First-principles data

HgMg3S2Se2 in #35 / PBEsol / ΔE_f -1.02 eV per atom
Cr4AlN3 in #194 / PET-OMat-S (machine-learned potential) / stiffness matrix element C44 113.6 GPa / ν_VRH 0.319 / v_L (polycrystal) 7.339 km s⁻¹ / transverse acoustic velocity v_T in polycrystalline form 3.784 km s⁻¹ / Debye temperature (elastic) 584.6 K
Y2TaNbO8 in #5, -1.2% isotropic strain within the (010) plane / PBEsol / theoretical minimum direct band gap 3.853 eV
HfZr2VN4 in #25, -1.2% [010] uniaxial strain / PBE / atomic volume 11.3 Å³ per atom
Mg2SnSiN4 in #7 / HSE06@PBE / theoretical E_gap 3.38 eV
MgIn3 in #221 / PET-MAD-S 1.6 (machine-learned potential) / atomic volume 24.1 Å³ per atom
SbBN2 in C2/m / rVV10 / shortest Sb–neighbor distance in the first coordination shell 2.032 Å / longest Sb bond length in the first coordination shell 2.117 Å
MgBe4Au3 in #146 / r²SCAN / cell length a 6.427 Å / lattice constant c 8.762 Å / ρ 10.35 g/cm³ / ⟨d_NN⟩ 2.418 Å
Mo4Nb2N3 in #12 / MACE-MPA-0 (machine-learned potential) / ΔE_f -0.47 eV per atom
MnRuAs in #189, -3% isotropic strain within the (0001) plane / MACE-MPA-0 (machine-learned potential) / strain energy E_s 20.61 meV atom⁻¹ / mean in-plane stress (negative in compression) -7.865 GPa
FePtMnNi in #47 / PBE / ΔE_f -0.14 eV per atom
LuScSi2O7 in C2 / HSE06 (remark: doubtful) / theoretical minimum direct band gap 5.277 eV
AlCu in #59 / PBE / DOS near E_F (about ±0.2 eV) 0.252 states/eV per atom
BeS2 in #66, +1.5% isotropic strain within the (001) plane / PBEsol (remark: doubtful) / one-third of the trace of the high-frequency dielectric tensor 7.587 / static refractive index n(0) averaged over directions 2.754
HfSnS4 in #65 / PBE / atomic volume 23.4 Å³ per atom
PtH4 in #109, +1% isotropic strain within the (001) plane / PBEsol / (001) out-of-plane strain -1.511 %
NaNbO3 in Pna21, +1.5% biaxial strain in the (001) plane / PET-OMat-S+D3(BJ) (machine-learned potential) / atomic volume 12.2 Å³ per atom [lab value: unstrained NaNbO3 (Pbcm): volume = 11.88 Å³/atom (diffraction)]
TaW2MoS8 in #25, +1.6% [100] uniaxial strain / GFN1-xTB (tight binding) / DOS near E_F (about ±0.4 eV) 0.285 states/eV per atom / strain energy E_s 2.298 meV atom⁻¹ / longitudinal stress in uniaxial tension (+) or compression (−) 2.511 GPa
Na2AgAl3O6 in #12, 67% unlike-species pairs, C2/m ordering / PBEsol / atomic volume 9.9 Å³ per atom
MgLa2Ge2 in #127, -3% [110] uniaxial strain / PBEsol / atomic volume 24.7 Å³ per atom
Pb2BiNbO6 in #25 / revTPSS / electron band mass 0.56 m0
B2AlP2As in #156, +2.4% [0001] uniaxial strain / PBE0 / theoretical minimum direct band gap 3.100 eV
TiVO4 in P-421m / PBE (remark: doubtful: it includes the strain energy of another functional's geometry) / ΔE_f -2.65 eV per atom
Pd4Au3Ag2Cd3 in #164 / LDA (remark: doubtful: it includes the strain energy of another functional's geometry) / ΔE_f -0.23 eV per atom